First-principles data

Y3AlN4 (space group R-3m) | MACE-MPA-0 (machine-learned potential) (remark: without LO-TO splitting) | maximum zone-center phonon frequency (no LO-TO splitting): 579 cm^-1
ZrPtS4 (space group P2/m), -2% isotropic strain within the (100) plane | PBE+D3(BJ) | maximum first-shell S–neighbour separation r_max: 2.538 angstrom | out-of-plane strain normal to (100): 1.642 %
BeZn2S2Se (space group P3m1) | DFT-PBEsol | theoretical lowest direct bandgap: 2.025 eV
Al2TeSe (space group P-6m2), sheared by +4.5% between the [11-20] and [0001] axes | PET-MAD-S 1.6+D3(BJ) (machine-learned potential) | strain energy per atom: 1.327 meV per atom | shear stress σ_s: 0.316 GPa
HgSnSeTe (space group Ima2) | DFT (LDA) | volume: 26.4 Å^3/atom
HfCrSb2 (space group P-3m1) | DFT (LDA) | mean density of states in a window of roughly ±0.4 eV centred on E_F: 0.599 states/eV per atom | highest spin magnetic moment among all atomic sites: 2.461 Bohr magnetons
InGa3Al2N6 (space group Cm), +1% uniaxial strain along [100] | DFT-PBEsol | lattice parameter a: 12.00 angstrom | cell parameter along the b axis: 3.201 angstrom | lattice parameter c: 7.610 angstrom | calculated density: 5.441 g/cm3 | average nearest-neighbour interatomic distance: 1.933 angstrom | shortest bond length from In to its first coordination sphere: 2.087 angstrom
GdPd (space group Cmcm) | DFT-PBEsol | total magnetic moment per atom: 3.59 μB/atom
WMoReS6, ultrathin sheet, uniaxially strained in-plane by -1.2%, normal to a shortest lattice vector | PET-OMat-S (machine-learned potential) | strain energy per atom: 1.511 meV per atom | σ_2D (uniaxial, tensile positive): -1.417 N/m
CsCl-type AgBr (space group Pm-3m) | SCAN | volume: 22.4 Å^3/atom [lab value: AgBr (Fm-3m): volume 24.04 Å³/atom (diffraction)]
MgZn5Se3Te3 (space group P3m1) | DFT-PBEsol | theoretical E_gap: 0.60 eV
Pb4SSe3 (space group P-6m2) | DFT-HSE06 | theoretical E_gap: 1.72 eV
HfTiGe2O8 (space group I-4m2) | DFT-PBE | enthalpy of formation: -2.32 eV atom⁻¹
CoNi3Si4 (space group Pm), -1.5% isotropic strain within the (010) plane | DFT-PBEsol | maximum first-shell Co–neighbour separation r_max: 2.328 angstrom | out-of-plane strain normal to (010): 2.681 %
ScAlGa2N4 (space group Pm) | DFT-PBEsol | lattice parameter a: 5.173 angstrom | cell parameter along the b axis: 3.240 angstrom | lattice parameter c: 5.642 angstrom | calculated density: 4.696 g/cm3 | average nearest-neighbour interatomic distance: 1.929 angstrom | conventional unit-cell parameter β: 90.11 °
NiAs-type AlP (space group P63/mmc), at 2 GPa, started as NiAs type | DFT (LDA) | mean density of states in a window of roughly ±0.2 eV centred on E_F: 0.164 states/eV per atom | ⟨v_F⟩: 5.944 10⁵ m/s | ΔH relative to P63/mmc: -479.0 meV per atom